C10H11BrO2 (P21): theory against experiment

Volume
- expt.: 9.82 Å³/atom (100 K, diffraction)
- expt.: 10.04 Å³/atom (100 K, diffraction)
- calculated, r²SCAN+rVV10: 9.41 Å³/atom